First-principles data

r²SCAN gives Fe₄MoV₅ [P4/mmm] (remark: doubtful) a volume of 13.1 Å³ per atom.

r2SCAN+SOC gives W10O29 [P2/m] a calculated band gap of 0.00 eV.

r²SCAN gives NiLuSi [I4₁md] (on the lattice of CeNiSi) a density of states within about 0.2 eV of the Fermi level of 0.601 states/eV per atom, a shear modulus (Hill average) of 45.12 GPa, a Young's modulus (Hill average) of 114.5 GPa, an elastic constant C11 of 140.9 GPa, an elastic constant C12 of 37.42 GPa and an elastic constant C13 of 58.77 GPa.

r²SCAN predicts that GaZnNi₄Hf₂ [P-3m1] (+1.6% uniaxial strain along [1-100], other dimensions held) has a density of states within about 0.2 eV of the Fermi level of 0.618 states/eV per atom, an energy relative to the unstrained cell of 2.612 meV/atom and a uniaxial stress, positive in tension of 3.938 GPa.

r²SCAN predicts that In₄NAs₃ [P3m1] (+3% uniaxial strain along [0001], other dimensions held) has a mean distance to the nearest neighbour of 2.481 Å, a shortest distance from N to its first shell of neighbours of 2.187 Å and a longest distance from N to its first shell of neighbours of 2.444 Å.

As measured, MoB (I41/amd) has a volume of 10.23 Å³/atom (diffraction). r2SCAN+D3(BJ) gives tetragonal molybdenum monoboride a volume of 10.2 Å³ per atom.

PET-MAD-S 1.6 (machine-learned potential) gives Mg2AgAlS4 [Ama2] a volume of 22.0 Å³ per atom.

HSE06 predicts that Mg2InSbO6 [R3] (+1% uniaxial strain along [0001]) has a calculated band gap of 4.05 eV.

AM05 gives ordered TiSi₀.₅Ge₀.₅ [Pmc2₁] (remark: doubtful: it includes the strain energy of another functional's geometry) a formation energy of -0.77 eV per atom.

TASK gives Cd₂Sn₆TeSe₇ [I4/mmm] (on the lattice of Sn6Ge2TeSe7) a density of states within about 0.4 eV of the Fermi level of 0.097 states/eV per atom.

r²SCAN gives Ga₂AgS₃Br [Cm] an elastic Debye temperature of 231.8 K.

Experimentally, unstrained PbCl2 (orthorhombic, Pnma) has a band gap of 4.88 eV (298 K). mTASK gives cotunnite (lead(II) chloride) [Pnma] (+1.5% shear strain between [010] and [100]) a calculated band gap of 5.83 eV.

PBEsol predicts that Hg₃Ni₆V₂Ta [Cmmm] has a lowest optical phonon at the zone centre (negative if imaginary) of 45.73 cm⁻¹.

SOGGA11 gives PdSr₂H₄ [I4/mmm] (on the lattice of Ca2PdH4) a bulk modulus of 65 GPa.

r²SCAN predicts that VCrB4 [Pmma] (on the lattice of VWB4) has a net magnetic moment of 0.41 μB per atom.

r²SCAN predicts that Al₆Pt₃Ni₂Co [Pm] has a volume of 13.1 Å³ per atom.

PET-OMat-S (machine-learned potential) gives Pb₃Ba [R-3m] (+1.6% biaxial strain in the (0001) plane, other dimensions held) an energy relative to the unstrained cell of 3.475 meV/atom and a mean in-plane stress, positive in tension of 0.905 GPa.

GAM predicts that CaAgBi [P-6m2] (remark: doubtful: it relaxed to a cell whose proportions differ from the given one's by over 8%) has a formation energy of -0.23 eV per atom.

optPBE-vdW predicts that BaIn6Pb2 [P4/mmm] has a formation energy of -0.13 eV per atom.

sX-LDA gives InNa₅F₈ [I-4] (remark: doubtful: differences from other cells or methods may come from unequal k-meshes, smearings or other settings) a median energy of the optical transitions of 16.89 eV.

r2SCAN+rVV10 gives W2AuSe4 [Fd-3m] a formation energy of 0.09 eV per atom.

LDA predicts that MoBa₃O₆ [C2/m] (+4.5% shear strain between [100] and [010]) has a calculated smallest direct gap of 2.290 eV.

BEEF-vdW gives TaRuP [Pnma] a density of states within about 0.4 eV of the Fermi level of 0.353 states/eV per atom.

B3LYP predicts that vanadyl difluoride [Imm2] (spins up-up-down-down) has a largest spin moment on one atom of 1.064 μB and an energy relative to the parallel start of -0.130 meV per V atom.